Calculated properties

When half-Heusler MnPtSn is calculated with MS2, the lattice constant a is 6.181 Å. Measurements on it find a = 6.264 Å (diffraction).